Simulation summary

compound & symmetry & case & functional & remark & result & experimental value \\
\hline
alpha-germanium & - & - & hybrid DFT (HSE06) & - & calculated band gap 0.35 eV & - \\
rock-salt baria & #225 & - & PBE0 & - & calculated smallest direct gap 4.154 eV & smallest direct gap 3.98 eV (NaCl type, single crystal, 2 K, direct gap at X point) \\
crednerite CuMnO$_2$ & - & +3.6% [001]/[010] shear strain & hybrid DFT (HSE06) & not the ground state & largest spin moment on one atom 3.349 μB & unstrained CuMnO2 (C2/m): ordered moment 3.03 μB (for Mn, 4 K, neutron powder diffraction) \\
Al5 W3 & #47 & - & DFT (r2SCAN) & - & calculated band gap 0.00 eV & - \\
barium zirconium trisulfide (BaZrS$_3$) & #194 & lattice fixed to that of BaZrSe$_3$ & HSEsol & - & calculated band gap 0.99 eV & unstrained BaZrS3 (perovskite, Pnma): band gap 1.73 eV (direct, UV-Vis and photoluminescence) \\
FeB-type LaSi & Pnma & - & DFT (r2SCAN) & - & calculated band gap 0.00 eV & band gap 0 eV (a metal, no gap) \\
Ge2HfSnO6 & I4mm & at 6 GPa & HSE06@PBE & - & calculated smallest direct gap 3.599 eV & - \\
wurtzite copper monochloride & - & biaxial ε$_∥$ = +1.5%, (0001) plane & DFT (PBEsol) & - & volume 18.8 Å³/atom & unstrained CuCl (P63mc): volume 21.25 Å³/atom (diffraction) \\
Cd4S3Se & C2/m & -1.5% biaxial strain in the (001) plane & LDA (VWN) & - & density of states within about 0.2 eV of the Fermi level 0.107 states/eV per atom & - \\
Bi1 Br6 Cs2 Tl1 & #225 & biaxial ε$_∥$ = -2.4%, (001) plane & r2SCAN+D3(BJ) & - & hole mass (harmonic mean over directions) 0.166 m_e & - \\
Eu2 Ir1 Zn3 & #194 & - & PBE+U & - & lattice constant a 5.666 Å; lattice constant c 8.958 Å & - \\
As1 Br1 Hg1 Pb1 & #160 & - & DFT (r2SCAN) & - & volume 36.7 Å³/atom & - \\
WMoZn12 & R-3m & - & MACE-MPA-0 (machine-learned potential) & - & elastic constant C44 55.51 GPa; Poisson's ratio (Hill average) 0.294; longitudinal speed of sound in a polycrystal 5.243 km/s; transverse speed of sound in a polycrystal 2.834 km/s; elastic Debye temperature 371.9 K & - \\
rock-salt RbH & Fm-3m & -3% biaxial strain in the (001) plane & GW (G0W0@PBE) & - & calculated smallest direct gap 5.199 eV & unstrained RbH (Fm-3m): optical gap 4.91 eV (at an unstated temperature, by optical transmission) \\
Mg1 S3 Si1 & - & freestanding sheet & r2SCAN+SOC & doubtful & work function 7.20 eV & - \\
ordered Hf$_{0.5}$Zr$_{0.5}$SnO$_4$ & #3 & - & DFT (PBEsol) & - & formation energy -2.66 eV/atom & - \\